DFT results

| Compound | Space group | Case | Method | Remark | Computed smallest direct gap [eV] | experiment |
|---|---|---|---|---|---|---|
| GeSe4Sr3 | Pm-3m, #221 | - | PBE0 | - | 2.245 | - |
| wurtzite cadmium sulfide | P63mc, #186 | - | HSE | - | 2.170 | band gap 2.53 eV (298 K) |
| BSb (boron antimonide) | - | 2D slab | GGA-PBEsol | - | 0.323 | - |
| ordered Cd0.5Zn0.5F2 | Cmmm, #65 | uniaxial strain ∥ [100]: -1% | HSE06@PBE | - | 5.337 | - |
| ordered HfS1.75Se0.25 | P3m1, #156 | - | PBE0@PBE | - | 2.997 | - |
| ferroelectric orthorhombic hafnium oxide | - | - | HSE | - | 6.200 | HfO2 (phase not stated): smallest direct gap 5.9 eV |
| Mg6Se5Te | P3m1, #156 | - | HSE | - | 2.424 | - |
| AsNaZn | P4/nmm, #129 | +2.25% equibiaxial strain in (001) | GW (G₀W₀@PBE) | - | 0.853 | - |
| AlAs3In6P4 | R3m, #160 | uniaxial strain ∥ [0001]: +0.5% | LDA | - | 0.192 | - |
| SnO | - | sheet, +1.2% biaxial strain in its plane | WC | - | 2.918 | - |
| InAlPSb | R3m | - | PBE0 | - | 1.237 | - |
| Cu2O | Pn-3m | +1.2% biaxial strain in the (001) plane | r²SCAN | - | 0.709 | unstrained Cu2O (cuprite, Pn-3m): band gap 2.17 eV |
| wurtzite zinc oxide | P63mc, #186 | - | PBEsol+D3(BJ) | - | 0.620 | band gap 3.4 eV (wurtzite, 300 K) |
| cristobalite-type aluminum phosphate | I-4, #82 | - | GW (G₀W₀@PBE) | - | 8.859 | - |
| ordered Al0.5Ga1.5O3 | Cm, #8 | - | HSE06@PBE | - | 4.525 | Al0.5Ga1.5O3 (alloy, monoclinic beta, C2/m): band gap 5.15 eV (film, XPS energy loss onset) |
| ordered Cd0.5Zn0.5O | P3m1, #156 | constrained to the MgZnO2 lattice | r²SCAN | - | 0.424 | - |
| ordered ZnS0.5Se0.5 | P-4m2, #115 | +0.5% equibiaxial strain in (001) | HSE06@PBE | - | 2.501 | - |
| Bi2O4RbTl | C2, #5 | +2% [100] uniaxial strain, lateral dimensions fixed | PBE+D3(BJ) | - | 2.229 | - |
| MoS3SeW | Cm, #8 | (100) biaxial strain, ε_∥ = +3%, ε_⊥ = 0 | HSE06@PBE | - | 1.536 | - |
| zinc-blende cadmium selenide | F-43m, #216 | - | HSE | - | 1.227 | band gap 1.7 eV (zincblende, 300 K) |
| Li2O | Pn-3m | - | r2SCANh | - | 4.565 | - |
| Ga6PAs4Sb | R3 | - | HSE | - | 0.983 | - |
| Ga3LuO6 | Cm, #8 | - | HSE06@PBE | - | 4.087 | - |
| BeHg2S2Se | I-4m2, #119 | - | GGA-PBEsol | doubtful: the gap is so narrow that the bands may be crossed or inverted | 0.083 | - |
| BaF3K | Pm-3m, #221 | - | HSE06@PBE | - | 6.682 | - |
| NbO10TaV2 | Pm, #6 | - | GGA-PBE | - | 1.371 | - |
| H4MgSr | Cmc21, #36 | - | GGA-PBE | - | 3.290 | - |
| CdHf2MgO6 | R3, #146 | strained +2.25% in shear between [0001] and [11-20] | PBE0@PBE | - | 6.137 | - |
| cubic germanium telluride | - | - | LDA | doubtful: the gap is so narrow that the bands may be crossed or inverted | 0.128 | - |
| PbSnO3 | P4mm | on the lattice of PbTiO3 | HSEsol | - | 3.860 | unstrained PbSnO3 (Fd-3m): band gap 2.8 eV (powder, UV-vis diffuse reflectance) |
| GeBi2Sb2Te7 | P3m1 | - | r2SCAN+rVV10+SOC | doubtful: the gap is so narrow that the bands may be crossed or inverted | 0.017 | - |
| GeSb2Te4 (GST124) | R3m, #160 | - | rev-vdW-DF2 | - | 0.253 | - |